Simulation summary

Zr6Ba2BCl17 (No. 87), biaxially strained by -2.4% in the (110) plane
functional: DFT (PBEsol)
c lattice constant: 9.610 Å
crystallographic density D_x: 3.832 g/cm^3
mean nearest-neighbour distance: 2.515 Å
minimum first-shell coordination distance d_min of Zr: 2.277 Å
longest Zr–neighbour distance in the first coordination sphere: 2.645 Å
lattice strain Δd/d_0 of the (110) planes: 1.220 %
observed: unstrained Zr6Ba2BCl17 (I4/m): a = 11.473, c = 9.881 Å (diffraction)